First-principles data

According to PBEsol, L10 NiFe (P4/mmm, #123) has a V/N of 10.8 Å³/atom. Experiment gives NiFe (P4/mmm) a volume of 11.49 Å³/atom (diffraction).